Calculated properties

NbLuO4 in I4_1/amd, at 6 GPa
functional: PET-OMAD-S (machine-learned potential)
mean atomic volume: 13.5 A^3/atom

AlAu2 in C2/m
functional: HSE
mean atomic volume: 16.9 A^3/atom

Sc4Ba3O9 in R-3m
functional: r²SCAN
mean atomic volume: 14.4 A^3/atom

BaZn2N2 in P-3m1
functional: HSE
mean atomic volume: 14.7 A^3/atom

Mg4ZnS4Te in I-4
functional: LC-ωPBE
mean atomic volume: 23.2 A^3/atom

AgPt4MgSb in P4/mmm
functional: MS-B86bl
mean atomic volume: 17.0 A^3/atom

Cu5Mg in P-62m
functional: HSEsol
mean atomic volume: 12.5 A^3/atom

Cu3WMo2Ti3Hf3 in Imm2
functional: SOGGA
mean atomic volume: 15.7 A^3/atom

AlAsO4 in I-4
functional: PET-OMat-S+D3(BJ) (machine-learned potential)
mean atomic volume: 16.1 A^3/atom
experimental value: AlAsO4 (P3121): volume = 13.61 Å³/atom (173 K, diffraction)

ordered InSb0.6As0.4 in C2
functional: SCAN+rVV10
mean atomic volume: 31.7 A^3/atom

BaFrF3 in R3c
functional: HSE
mean atomic volume: 25.8 A^3/atom

Ti2VCu in P42/mmc
functional: SevenNet-0 (machine-learned potential)
mean atomic volume: 14.6 A^3/atom

RuTaAs in F-43m, -1.5% biaxial strain in the (111) plane
functional: SCAN
mean atomic volume: 16.8 A^3/atom

Mo2WVSi8 in P4/mmm
functional: MS0
mean atomic volume: 13.2 A^3/atom

AgVZr in P4/nmm
functional: r²SCAN
mean atomic volume: 17.8 A^3/atom

AlSr2O3H in I4mm
functional: GGA-PBEsol
mean atomic volume: 12.7 A^3/atom

RhHf3 in Fm-3m
functional: HISS
mean atomic volume: 19.1 A^3/atom

Ca2SrNP in P4/mmm
functional: GGA-PBEsol
mean atomic volume: 21.9 A^3/atom

RbGeSbBr6 in P312
functional: GGA-PBEsol
mean atomic volume: 37.5 A^3/atom

Ba3SrO3 in R3m
functional: HSE
mean atomic volume: 30.2 A^3/atom

YNaSSe in R3m
functional: r²SCAN
mean atomic volume: 24.0 A^3/atom

TlWOBr4 in C2/m
functional: rVV10
mean atomic volume: 26.5 A^3/atom

1T-PdSe2
functional: SCAN
mean atomic volume: 20.3 A^3/atom
experimental value: PdSe2 (Pbca): volume = 21.20 Å³/atom (diffraction)

NbSi4GeC4 in Cm
functional: PET-OMat-S (machine-learned potential)
mean atomic volume: 12.9 A^3/atom